First-principles data

When GeS (space group Imm2) is calculated with v2-sregTM (remark: doubtful: the gap is so narrow that the bands may be crossed or inverted), the calculated E$_g$ (direct) is 1.235 eV. In the lab, GeS (Pnma) shows a smallest direct gap of 1.6 eV (single crystal, room-temperature absorption).
When PdCsO$_6$Br (space group P312) (fixed CsPdO$_6$I cell) is calculated with MS2, the calculated E$_g$ (direct) is 1.760 eV.